Computed values

We ran r²SCAN+rVV10 on the (001) surface of monoclinic B₂SO₆ in P2₁/c, no. 14 and found that its specific surface energy is 0.22 J/m^2.
When PrCoGe (P4/nmm) is measured, the volume is 19.67 Å³/atom (diffraction). We ran r²SCAN on tetragonal PrCoGe in P4/nmm, no. 129 (without spin polarization) and found that its volume is 20.0 Å3/atom.
When the (001) surface of Ti4Al3Si5 in Amm2 (sites: 1) is calculated with RPA, on RPBE's structures, the ΔE_H* (RPA) is 0.26 eV.
When the (010) surface of orthorhombic La₃Si in Cmcm, no. 63 is calculated with r²SCAN, the specific surface energy is 0.70 J/m^2.
We ran r²SCAN+U on the (101̄) surface of triclinic AgMo₂O₇ in P1̄, no. 2 (on: anion) and found that its H adsorption energy at an anion site is -1.76 eV.
We ran r²SCAN on orthorhombic Ca₃MgTe₄ in Cmmm, no. 65 and found that its ρ is 4.39 g/cc, its formation energy ΔEcp relative to the most competing phases is 39 meV/atom and its atomisation energy per atom is 3.80 eV/atom.
When the (110) surface of orthorhombic Zn₃AsTe₂ in Pbca, no. 61 is calculated with r²SCAN+rVV10 (remark: perhaps lowered by a distortion), the specific surface energy is 0.51 J/m^2.
We ran GGA-PBEsol on PdHf8C4Br8 in P3m1 and found that its bulk modulus B is 57 GPa.